Computed values

monoclinic As2Se3 by the RPA on formation and cohesion (on r2SCAN's orbitals) -> cohesive energy by the RPA 2.70 eV per atom, formation energy by the RPA -0.15 eV per atom [lab value: formation enthalpy = -85.9 kJ/mol, or -0.178 eV per atom (at 298 K, by fluorine combustion calorimetry); As2Se3 (phase not stated): cohesive energy = 2.93 eV per atom (heats of formation)]
B2 NiAl by the RPA on formation and cohesion (on r2SCAN's orbitals) -> cohesive energy by the RPA 4.34 eV per atom, formation energy by the RPA -0.60 eV per atom [lab value: formation enthalpy = -120 kJ/mol (thermochemical measurement)]